* strontium cobalt oxide (Sr2Co2O5) (#46): PBE+D3 spin moment at the Co site 2.44 μB, spin moment at the O site 0.34 μB; vs expt.: ordered moment 3.12 μB (for Co, give or take 0.13, the larger of two, on the octahedral site, at 10 K, by neutron diffraction, on a powder)
* L21 Co2VGa: rVV10 spin moment at the Co site 0.94 μB, spin moment at the V site 0.20 μB